formula & symmetry & case & method & remark & result & lab value \\
\hline
calcite-type MgCO$_{3}$ & - & pressure: 15 GPa & PET-OMAD-S (machine-learned potential) & - & volume 8 Å^3/atom & MgCO3 (R-3c) at ambient pressure: volume = 9.31 Å³/atom (297 K, diffraction) \\
Y$_{2}$Se$_{3}$ & P2$_{1}$/m & constrained to the Bi$_{2}$Se$_{3}$ lattice & vdW-DF3-opt1 & - & theoretical band gap E$_{g}$ 1.5 eV & - \\
KLaTi$_{2}$O$_{6}$ & C2/m & - & SCAN & doubtful: it includes the strain energy of another functional's geometry & ΔE$_{f}$ -3.3 eV atom⁻¹ & - \\
NaZr2PTe2 & R-3m & - & BEEF-vdW & - & ΔE$_{f}$ -1.1 eV atom⁻¹ & - \\
LiRh2Ge & Fm-3m & on the lattice of LiCu2Ge & r2SCAN+rVV10 & - & density of electronic states g(E) within roughly 0.2 eV on either side of the Fermi level 0.238 states/eV per atom; avg. Fermi velocity v$_{F}$ 9.016 10⁵ m/s; direction-averaged ω$_{p}$ 6.438 eV; ρ × λ (directional average) 10.88 10⁻¹⁶ Ω m² & - \\
MgCd$_{2}$HgSe$_{4}$ & P3m1 & - & PET-MAD-S 1.6+D3(BJ) (machine-learned potential) & - & K$_{0}$ 50 GPa & - \\
Ta$_{5}$NbCN$_{2}$ & P3m1 & - & GGA-PBEsol & - & K$_{0}$ 276 GPa & - \\
Pt & - & [111] axis strained uniaxially by +1% & r²SCAN & - & density of electronic states g(E) within roughly 0.2 eV on either side of the Fermi level 1.749 states/eV per atom; avg. Fermi velocity v$_{F}$ 4.291 10⁵ m/s; direction-averaged ω$_{p}$ 8.963 eV; ħω_p,ab 9.094 eV; c-axis Drude plasma frequency 8.693 eV; ρ × λ (directional average) 3.568 10⁻¹⁶ Ω m² & unstrained Pt (Fm-3m): plasma energy = 6.6 eV (300 K, infrared Drude fit), plasma energy = 5.1 eV, plasma energy = 5.15 eV (Drude fit by eye to infrared optical constants) \\
Be$_{5}$Se$_{2}$Te$_{3}$ & I-4m2 & pressure: 12 GPa & GGA-PBEsol & without LO-TO splitting & top zone-centre optical mode 652 cm-1 & - \\
HfTiVN$_{3}$ & P3m1 & - & r2SCAN+SOC & - & volume 10 Å^3/atom & - \\
KAlPH & P6$_{3}$mc & - & PET-OMat-S (machine-learned potential) & - & K$_{0}$ 39 GPa & - \\
CsAuS$_{3}$ & C2/c & - & rSCAN & doubtful & m$_{h}$* (harmonic average over directions) 1.713 m0 & - \\